We ran DFT (LDA) on intermetallic Mg₂AuCu (No. 123) (at the lattice parameters of Mg₂AuAg) and found that its theoretical Eg is 0.00 eV.
We ran DFT (r2SCAN) on Y2ZnGe3 (P-6m2) and found that its density is 6.215 g cm⁻³, its nearest-neighbor distance averaged over all atoms is 2.665 Å, its cell length a is 4.224 Å, its lattice parameter c is 7.973 Å and its average of the 3 shortest interatomic distances from the Ge site is 2.439 Å.
When δ-AuSn (No. 194) (uniaxial [11̄00] strain of +1%) is calculated with DFT-PBEsol, the electronic density of states near the Fermi level (within about 0.2 eV) is 0.330 states/eV per atom, the mean magnitude of the group velocity on the Fermi surface is 11.45 10⁵ m/s, the E(ε) − E(0) is 0.333 meV/atom and the uniaxial stress (+ tensile, − compressive) is 0.481 GPa.
We ran r²SCAN+SOC on AlB2-type chromium diboride (No. 191) ((112̄0) biaxial strain, ε = +0.75%) and found that its electronic density of states near the Fermi level (within about 0.2 eV) is 0.393 states/eV per atom, its maximum local spin moment is 2.203 μ_B and its largest magnitude of the atomic orbital moment μL is 0.010 μ_B. In experiments on unstrained CrB2 (hexagonal C32 (AlB2-type), P6/mmm), the ordered moment is 0.5 μB (single crystal, for Cr, neutron scattering).